Simulation summary

We ran DFT-PBE on a (11-20)-oriented Al2InScN4 surface (space group P3m1) (6.6 Å thick layer) and found that its calculated bandgap energy is 1.6 eV.
When PdPTe (space group Cm) is calculated with DFT (LDA), the calculated bandgap energy is 0.0 eV.
When the (010) surface of Cd3HgZnTe5 (space group Cm) (9.1 Å film) is calculated with DFT-PBEsol, the calculated bandgap energy is 1.3 eV.
We ran HSE06@PBE on a (1 1 1)-oriented α-CaF2 surface (15.7 Å thick layer) and found that its calculated bandgap energy is 8.8 eV. Measurements on bulk CaF2 (Fm-3m) find a band gap of 12.0 eV (298 K).
We ran rev-vdW-DF2 on Pb2RbCsCl3IBr2 (space group Pmm2) and found that its calculated bandgap energy is 1.7 eV.
We ran HSE06+D3(BJ) on high quartz (SiO2) and found that its calculated bandgap energy is 7.4 eV. Measurements on SiO2 (quartz, P3121) find a band gap of 9.0 eV (approximate).
When a 2D sheet of SnSSe (space group Pmn21) (2L) is calculated with DFT-HSE06, the calculated bandgap energy is 1.5 eV. When SnSSe (alloy, P-3m1) is measured, the band gap is 1.59 eV (nanostructure, diffuse reflectance).
When Sn2Ni3S2 (space group R-3m) is calculated with DFT-HSE06, the calculated bandgap energy is 0.0 eV. Measurements on Sn2Ni3S2 (R-3m) find a band gap of 0 eV (metallic, no gap).